Simulation summary

- BaCu2SnGe (I4mm), +2.4% biaxial strain in the (001) plane, other dimensions held: mBEEF electronic density of states near the Fermi level (within about 0.2 eV) 0.404 states/eV per atom
- CuCN2 (P63/mmc): LDA calculated VBM–CBM gap 0.00 eV
- ScPo (P63/mmc): N12 cell volume per atom 26.9 Å³/atom; vs lab value: volume 26.50 Å³/atom (diffraction)
- zinc selenide ZnSe (P6₃/mmc): LDA (remark: doubtful: it includes the strain energy of another functional's geometry) energy relative to the R3̄m phase 137.4 meV atom⁻¹
- intermetallic V₂PdCu (P4/mmm): MS1 formation energy -0.14 eV atom⁻¹
- CaScMg4Cu4 (P-1): HSE12s calculated VBM–CBM gap 0.00 eV
- ordered Co₃Al₀.₅Ga₀.₅ (P4/mmm), (110) plane strained biaxially by +1.5%: rMS-RPBEl net spin moment 1.10 μB/atom
- intermetallic V₂FeIr₉ (P4/mmm): HSE06 (remark: not the ground state) formation energy -0.47 eV atom⁻¹
- lanthanum iron carbide LaFe₂C₂ (I4/mmm): RPA@r2SCAN (remark: doubtful: it includes the strain energy of another functional's geometry) formation energy -0.13 eV atom⁻¹
- Ca2CoPtN (P4/mmm): TM formation energy -0.57 eV atom⁻¹
- calcium bismuth sulfide CaBi₂S₄ (I422): r2SCAN cell volume per atom 26.2 Å³/atom
- Cu3AuS2 (R32), +3% uniaxial strain along [0001]: evGW0@PBEsol calculated minimum direct band gap 1.819 eV
- intermetallic MoRu₁₂ (Im3̄), (001) plane strained biaxially by +1.5%: GFN1-xTB (tight binding) strain energy per atom 4.747 meV atom⁻¹, mean in-plane stress (negative in compression) 3.061 GPa
- vacancy-ordered double perovskite Rb₂PtCl₆: PBEsol directionally averaged hole effective mass (harmonic mean) 2.587 mₑ
- HfTi₂PdNi₃Sb₄ (Pm): MACE-MPA-0 (machine-learned potential) formation energy -0.48 eV atom⁻¹
- intermetallic BaAuZn₂Ga (I4mm): PBEsol bulk modulus B0 63 GPa
- Li2CdSTe (P3m1), +1.5% biaxial strain in the (0001) plane: DD-RSH-CAM calculated minimum direct band gap 2.705 eV
- calcium hafnium nitride CaHfN₂ (I4₁/amd): HSE06 cell volume per atom 12.9 Å³/atom
- C₇H₈O₂Te (P1̄): PBEsol calculated VBM–CBM gap 2.07 eV
- calcium selenide CaSe (P6₃/mmc): HSE12s calculated VBM–CBM gap 2.53 eV; vs lab value: CaSe (phase not stated): band gap 3.85 eV (2 K, indirect, X-Γ)
- Sc2MnRh3 (Cmmm): r2SCAN (remark: doubtful: it includes the strain energy of another functional's geometry) formation energy -0.90 eV atom⁻¹
- CdGaSbS (R3m), +3% equibiaxial strain in (112̄0), other strain components zero: SevenNet-l3i5+D3(BJ) (machine-learned potential) strain energy per atom 14.36 meV atom⁻¹, mean in-plane stress (negative in compression) 2.693 GPa
- intermetallic RuNi₃Al₄ (P4/mmm): HSE06 cell volume per atom 12.1 Å³/atom
- barium zirconium selenide BaZrSe₃ (I4/mcm): r2SCAN0 cell volume per atom 28.1 Å³/atom
- ordered Cd₀.₈Zn₀.₂Se₀.₆S₀.₂Te₀.₂ (C2), C2 site ordering, fraction of unlike pairs = 50%: SevenNet-l3i5 (machine-learned potential) formation energy -0.60 eV atom⁻¹
- Ta3NbRu4 (I4/mmm), +1.6% uniaxial strain along [110], other dimensions held: r2SCAN calculated VBM–CBM gap 0.00 eV
- intermetallic Y₄Ni₄Ga (C2/m): PBEsol calculated VBM–CBM gap 0.00 eV
- ordered Cd₀.₄Zn₀.₆Se (I4̄m2), (001) plane strained biaxially by +1.2%: SevenNet-0 (machine-learned potential) cell volume per atom 26.2 Å³/atom
- C₆H₂₈N₆S₆Sn₂ (P1̄): PBEsol cell volume per atom 10.9 Å³/atom; vs lab value: volume 11.03 Å³/atom (170 K, diffraction)
- tantalum niobium selenide TaNbSe (P4mm): r2SCAN+D3(BJ) D_calc 10.43 g/cm3, average nearest-neighbor distance 2.714 Å, length of lattice vector a 3.374 Å, length of lattice vector c 9.867 Å, average Se-site bond length (5 nearest neighbors) 2.693 Å
- intermetallic RhSn₂ (Fddd): r2SCAN D_calc 9.362 g/cm3, average nearest-neighbor distance 2.719 Å, length of lattice vector a 5.340 Å, b lattice parameter 10.29 Å, length of lattice vector c 17.58 Å, average Sn-site bond length (4 nearest neighbors) 2.806 Å; vs lab value: RhSn2 (CoGe2 type): density 9.39 g/cm³ (low-temperature form)
- Li4MnNiGe2S8 (Amm2): PBEsol formation energy -0.74 eV atom⁻¹